We ran r2SCANh on SrAl2S4 (space group I422) (on the lattice of BaAl2S4) and found that its theoretical smallest direct gap is 4.979 eV.
When CsCl-type LiPd (space group Pm-3m) (+1% biaxial strain in the (111) plane) is calculated with DFT (r2SCAN), the density of states within about 0.2 eV of the Fermi level is 0.300 states/eV per atom, the mean Fermi velocity is 8.452 10⁵ m/s, the energy relative to the unstrained cell is 1.202 meV/atom and the mean in-plane stress, positive in tension is 1.516 GPa.
We ran DFT-PBEsol on Ta2Sn (space group P63/mmc) and found that its density of states within about 0.2 eV of the Fermi level is 0.805 states/eV per atom.
We ran DFT-PBEsol on RbCsAu4P2 (space group No. 119) and found that its bulk modulus is 37 GPa.
We ran PET-OMat-S (machine-learned potential) on Sn4S7Se (space group R3m) (at 3 GPa) and found that its mean lattice thermal conductivity at 300 K is 6.491 W/(m K), its lattice thermal conductivity across the c axis at 300 K is 6.348 W/(m K), its lattice thermal conductivity along the c axis at 300 K is 6.776 W/(m K) and its mean lattice thermal conductivity at 300 K with a single isotope of each element is 6.619 W/(m K).
When ZnRuAs (space group P4/nmm) is calculated with DFT-PBEsol, the elastic constant C33 is 256.4 GPa, the elastic constant C44 is 41.18 GPa, the Drude plasma energy (mean over directions) is 4.436 eV, the Drude plasma energy (in the basal plane) is 4.603 eV, the Drude plasma energy (along c) is 4.082 eV and the resistivity times mean free path, ρλ (mean over directions) is 13.67 10⁻¹⁶ Ω m².
We ran PET-OMat-S (machine-learned potential) on Sc3GaAlN5 (space group No. 160) (+1.5% axial strain in the [0001] direction) and found that its volume is 13.4 Å³/atom.
When Hf6N2O (space group No. 162) is calculated with DFT (r2SCAN), the volume is 15.4 Å³/atom.
We ran r2SCAN+SOC on NbAu3 (space group No. 194) and found that its volume is 17.5 Å³/atom.
We ran DFT-PBEsol on LiLuPtSn (space group No. 216) and found that its hole mass (harmonic mean over directions) is 0.243 m_e, its shear modulus (Hill average) is 60.24 GPa, its Young's modulus (Hill average) is 152.9 GPa, its elastic constant C11 is 158.3 GPa and its elastic constant C12 is 86.60 GPa.
When CdI2-type VTe2 is calculated with DFT (r2SCAN), the net magnetic moment is 0.43 μB/atom.
We ran MS1 on ZrInAl2 (space group I-4m2) and found that its density of states within about 0.2 eV of the Fermi level is 0.317 states/eV per atom and its mean Fermi velocity is 6.580 10⁵ m/s.
We ran DFT (r2SCAN) on Be2SSe (space group P-4m2) (-1% biaxial strain in the (100) plane) and found that its energy relative to the unstrained cell is 2.130 meV/atom and its mean in-plane stress, positive in tension is -2.089 GPa.
We ran DFT-PBEsol on KGeTaO5 (space group No. 15) and found that its hole mass (harmonic mean over directions) is 2.438 m_e.
We ran HSE12s on Au2AgAl (space group P4/mmm) and found that its volume is 16.8 Å³/atom.
When Fr2YInI6 (space group No. 225) is calculated with r2SCAN+D3(BJ)-ATM, the volume is 49.8 Å³/atom.
We ran DFT-PBEsol on BaZn2MgSi2O8 (space group No. 147) (remark: without LO-TO splitting) and found that its highest zone-center phonon frequency is 949 cm-1.
When AgAuS2 (space group No. 12) is calculated with vdW-DF (remark: doubtful: it relaxed to a cell whose proportions differ from the given one's by over 8%; without LO-TO splitting), the highest zone-center phonon frequency is 288 cm-1.
When La2RuAlO6 (space group No. 148) is calculated with DFT (r2SCAN), the volume is 11.7 Å³/atom.
Experiment gives unstrained HfO2 (P21/c) a volume of 11.53 Å³/atom (diffraction). When rutile HfO2 ((001) plane strained biaxially by +2%) is calculated with DFT-PBEsol, the volume is 12.7 Å³/atom.
We ran hybrid DFT (HSE06) on Li2SrSnTeSe3 (space group Cm) and found that its theoretical band gap is 2.15 eV.
We ran mBEEF on V6CN5 (space group No. 164) and found that its formation energy is -0.94 eV/atom.
When ZnS (phase not stated) is measured, the static permittivity is 8 (polycrystal, Irtran 2, at 8.5-12 GHz). When 6H-ZnS is calculated with DFT-PBEsol, the static dielectric constant is 8.9.
When Cd2SiO4 (space group No. 122) is calculated with hybrid DFT (HSE06), the theoretical band gap is 3.29 eV.
When V2Cu (space group No. 69) is calculated with DFT-PBEsol, the bulk modulus is 186 GPa.
We ran DFT (r2SCAN) on Ba2AlAu (space group No. 38) and found that its electron-phonon coupling constant λ is 0.863 and its electrons' mean free path at 300 K is 2.696 nm.
We ran evGW@r2SCAN on Pb2Sn2SeSTe2 (space group No. 6) (remark: doubtful: the cells may differ in a second way, such as a distortion that only some of them made, so their differences needn't come from the stated change) and found that its theoretical band gap is 0.47 eV.
When Sr4BaS5 (space group No. 139) is calculated with DD-RSH-CAM, the theoretical band gap is 4.08 eV.
When Li2HfO3 (space group No. 12) is calculated with DFT (r2SCAN), the mean electronic relative permittivity is 3.580 and the long-wavelength refractive index (mean over directions) is 1.892.
We ran rVV10 on Hf2Se3Te (space group No. 8) (pressure: 4 GPa) and found that its lowest optical phonon at the zone centre (negative if imaginary) is 57.10 cm⁻¹.
When RbBrF2 (space group No. 166) ((0001) plane strained biaxially by -0.75%) is calculated with r2SCAN+D3(BJ), the static dielectric constant is 5.0.
When In2Al2NP3 (space group No. 25) (+1.5% axial strain in the [010] direction) is calculated with HISS, the theoretical smallest direct gap is 1.255 eV, the energy relative to the unstrained cell is 2.018 meV/atom and the uniaxial stress, positive in tension is 2.186 GPa.